Simulation summary

formula	space group	system	expt.	functional	remark	result
HfZrV2O8	P422	-	-	DFT-PBEsol	-	theoretical band gap 0.00 eV
H4MnSb3NS6	R3, No. 146	in the unit cell of H4MnAs3NS6	-	hybrid DFT (HSE06)	-	theoretical band gap 1.97 eV
GdMnSi	P4/nmm, No. 129	(100) plane strained biaxially by +1%, remaining dimensions unchanged	unstrained GdMnSi (PbFCl type, P4/nmm): saturation moment per atom 1.7 μB (77 K, magnetisation)	DFT (r2SCAN)	-	magnetic moment 3.22 μB/atom
CuGe2As3	Cc, No. 9	at a pressure of 2 GPa	-	hybrid DFT (HSE06)	-	theoretical band gap 0.27 eV
rock-salt scandium monoselenide	-	-	volume 20.09 Å³/atom (diffraction)	SevenNet-0 (machine-learned potential)	-	volume 20.6 Å³/atom
FeCo4Cu3	Pmmm, No. 47	under biaxial strain of +2% in the (100) plane	-	DFT-PBEsol	-	lattice constant a 3.398 Å; lattice constant b 3.649 Å; lattice constant c 7.084 Å; density 9.116 g/cm³; mean distance to the nearest neighbour 2.451 Å; shortest distance from Fe to its first shell of neighbours 2.460 Å
Pt2PdNi3	P2/m, No. 10	-	-	DFT-PBEsol	-	mean distance from the Pt site to its 12 nearest neighbours 2.623 Å
Hf2TlC MAX phase	-	-	-	OFR2	-	density of states within about 0.2 eV of the Fermi level 0.248 states/eV per atom
Na3Zn	Fm-3m, No. 225	-	-	PET-OMAD-S (machine-learned potential)	-	shear modulus (Hill average) 3.22 GPa; Young's modulus (Hill average) 8.90 GPa; elastic constant C11 13.07 GPa; elastic constant C12 12.56 GPa; elastic constant C44 9.53 GPa; Poisson's ratio (Hill average) 0.384
Cu2Al3	P-3m1	+2.4% uniaxial strain along [1-100]	-	PET-OMAD-S (machine-learned potential)	-	volume 14.6 Å³/atom
Hf2Ni4ZnGa	P-3m1, No. 164	-	-	hybrid DFT (HSE06)	-	density of states within about 0.2 eV of the Fermi level 0.488 states/eV per atom
scheelite-type strontium molybdate	I4_1/a, No. 88	-	-	DFT (LDA)	-	hole mass (harmonic mean over directions) 2.417 m_e
AgCu2Bi4	R-3m, No. 166	at a pressure of 1.5 GPa	-	hybrid DFT (HSE06)	-	theoretical band gap 0.00 eV
ordered Sn0.5Si0.5P	I-42d, No. 122	in the unit cell of ZnSiP2	-	optB88-vdW	-	density of states within about 0.2 eV of the Fermi level 0.534 states/eV per atom
PbSi3CGe3	P3m1	-	-	GFN1-xTB (tight binding)	without LO-TO splitting	highest zone-center phonon 737 cm-1
CsK2MnO4	I-42m, No. 121	-	-	hybrid DFT (HSE06)	-	magnetic moment 0.25 μB/atom
KLiMnO2	C2/m, No. 12	ferromagnetically ordered	-	hybrid DFT (HSE06)	-	magnetic moment 1.00 μB/atom
ordered In0.5Al0.5P0.5As0.5	Pmm2, No. 25	+3% [001] uniaxial strain, lateral dimensions fixed	-	DFT-PBEsol	-	lowest optical phonon at the zone centre (negative if imaginary) 78.79 cm⁻¹
CaZnSiGeN4	I-4, No. 82	(001) plane strained biaxially by +2%, remaining dimensions unchanged	-	PET-OMAD-S+D3(BJ) (machine-learned potential)	-	energy relative to the unstrained cell 10.65 meV/atom; mean in-plane stress, positive in tension 7.078 GPa
MgHfPd2	Cmmm, No. 65	-	-	PET-MAD-S 1.6 (machine-learned potential)	-	shear modulus (Hill average) 38.45 GPa; Young's modulus (Hill average) 102.5 GPa; Poisson's ratio (Hill average) 0.333; longitudinal speed of sound in a polycrystal 3.937 km/s; transverse speed of sound in a polycrystal 1.970 km/s; elastic Debye temperature 253.8 K
AlYCu2	Fm-3m, No. 225	-	-	PET-OMAD-S (machine-learned potential)	-	shear modulus (Hill average) 20.13 GPa; Young's modulus (Hill average) 56.41 GPa; elastic constant C11 132.8 GPa; elastic constant C12 76.54 GPa; elastic constant C44 16.06 GPa; Poisson's ratio (Hill average) 0.401
Cs2HfBr5I	I4mm, No. 107	under biaxial strain of -2% in the (110) plane	-	sX-LDA	-	theoretical smallest direct gap 3.216 eV
ordered In0.75Al0.125Ga0.125P	Amm2, No. 38	-	-	DFT (r2SCAN)	-	electron effective mass 0.10 m_e
Ta3Nb2CrC6	P3m1, No. 156	-	-	DFT (r2SCAN)	-	formation energy -0.59 eV/atom
Fe3Co2	P-3m1, No. 164	(0001) plane strained biaxially by -4.5%, remaining dimensions unchanged	-	BEEF-vdW	-	density of states within about 0.2 eV of the Fermi level 0.667 states/eV per atom; spin polarisation near the Fermi level -48.13 %; largest spin moment on one atom 2.657 μB
NbMo2CrN2	P4mm, No. 99	under biaxial strain of +2% in the (001) plane	-	SevenNet-0 (machine-learned potential)	-	energy relative to the unstrained cell 7.726 meV/atom; mean in-plane stress, positive in tension 5.199 GPa
TiAuAg	I4mm, No. 107	-	-	DFT-PBEsol	-	volume 16.4 Å³/atom
Pt5Zn3	Cmmm, No. 65	-	-	hybrid DFT (HSE06)	-	density of states within about 0.2 eV of the Fermi level 0.365 states/eV per atom
CrFe2Ni5	I4/mmm	-	-	optB86b-vdW	doubtful: it includes the strain energy of another functional's geometry	formation energy -0.01 eV/atom
Cs2AgSiBr5Cl	I4mm, No. 107	-	-	hybrid DFT (HSE06)	doubtful: this method may have relaxed the cell to another structure than the given one	density of states within about 0.2 eV of the Fermi level 0.165 states/eV per atom; shear modulus (Hill average) 6.80 GPa; Young's modulus (Hill average) 17.60 GPa; elastic constant C11 39.87 GPa; elastic constant C12 18.19 GPa; elastic constant C13 12.63 GPa
Li2HfF6	P-31m	-	volume 11.06 Å³/atom (293 K, diffraction)	DFT-PBEsol	-	volume 11.0 Å³/atom
Nb3Mn5Co3Ga	P3m1, No. 156	-	-	DFT (r2SCAN)	-	density of states within about 0.4 eV of the Fermi level 1.134 states/eV per atom; shear modulus (Hill average) 89.96 GPa; Young's modulus (Hill average) 241.2 GPa; elastic constant C11 388.2 GPa; elastic constant C12 185.3 GPa; elastic constant C13 185.8 GPa